Task: estimate the r2SCAN+rVV10 result for lead incorporated on the iron sublattice in F₃Fe [No. 141] (1 out of 8).
Answer: net spin moment of the cell 4 μB and largest spin moment on one atom 4.164 μB

Task: estimate the SCAN result for a neutral antimony antisite on the indium site (next to 4 Sb) in ordered In₀.₆Ga₀.₄P₀.₄Sb₀.₆ [No. 8] (vs. pure elements, 30 atoms/cell) (remark: doubtful: it includes the strain energy of another functional's geometry).
Answer: defect formation energy 1.46 eV

Task: estimate the DFT-PBEsol result for the (100) surface plane of AuCl₆Cs₂Cu [No. 139] (10.7 Å thin film).
Answer: surface energy 0.13 J/m²

Task: estimate the r2SCAN+SOC result for the (100) surface plane of F₆NaPdTl₂ [No. 139] (5.9 Å thin film).
Answer: density of states within about 0.2 eV of the Fermi level 0.518 states/eV per atom

Task: estimate the DFT-PBEsol result for F₅H₂K₂MnO [No. 11] (remark: not the ground state).
Answer: lattice constant a 5.881 Å, lattice constant b 8.146 Å and lattice constant c 6.356 Å

Q: What does DFT-HSE06 give for HfPtS₈Sn₂ [No. 12]?
A: The calculated widest gap near the Fermi level is 1.591 eV and the calculated gap between filled and empty levels is 1.591 eV.

Task: estimate the DFT-r2SCAN result for a (110) surface slab of GaPdRhZn (thickness ~8 Å, Sn replacing the outermost Ga atoms).
Answer: density of states within about 0.2 eV of the Fermi level 0.282 states/eV per atom

Q: What does DFT-r2SCAN give for the (112̄0) surface plane of IrRu₃ [No. 187] (4.0 Å thin film)?
A: The work function is 4.58 eV.

Task: estimate the vdW-DF2 result for Al substituting for Cd (site 5 of 7) in Cd7STe6 [R3m] (1 in 21) (remark: doubtful).
Answer: net spin moment of the cell 0.247 μB and largest spin moment on one atom 0.017 μB

Q: What does r2SCAN+SOC give for gallium incorporated on the boron sublattice in AsB₂Ir₅Mg₂ [No. 127] (1 out of 12) (remark: doubtful: it includes the strain energy of another functional's geometry)?
A: The substitution energy is 1.50 eV.

Q: What does DFT-r2SCAN give for the (100) surface plane of LaNRhSi [No. 129] (4.0 Å thin film)?
A: The mean distance to the nearest neighbour is 2.056 Å, the distance between the film's outermost nuclei is 2.050 Å and the shortest distance between two atoms is 1.788 Å.

Q: What does HSEsol give for the (110) surface plane of AuPdV [No. 107] (3.9 Å thin film) (remark: doubtful)?
A: The largest spin moment on one atom is 2.335 μB.

Q: What does r2SCAN+rVV10 give for a neutral titanium antisite on the magnesium site in MgTi₅ [No. 187] (24-atom supercell, Ti-rich conditions) (remark: doubtful: it includes the strain energy of another functional's geometry)?
A: The defect formation energy is 0.19 eV.

Q: What does r2SCAN+SOC give for a neutral vacant copper site in Au₄CuPd₃ [No. 12] (32-site supercell) (remark: doubtful: the average over energy may be far from the value at the Fermi level itself, and can even change the other way)?
A: The density of states within about 0.4 eV of the Fermi level is 0.541 states/eV per atom.

In the lab, Rh2S3 (Pbcn) shows a volume of 15.54 Å³/atom (diffraction).
Q: What does DFT-r2SCAN give for bowieite (Rh₂S₃)?
A: The volume is 15.8 Å³ per atom.

Task: estimate the DFT-HSE06 result for the (010) surface plane of ClHfS₂Tl [No. 11] (12.8 Å thin film).
Answer: calculated smallest direct gap 2.170 eV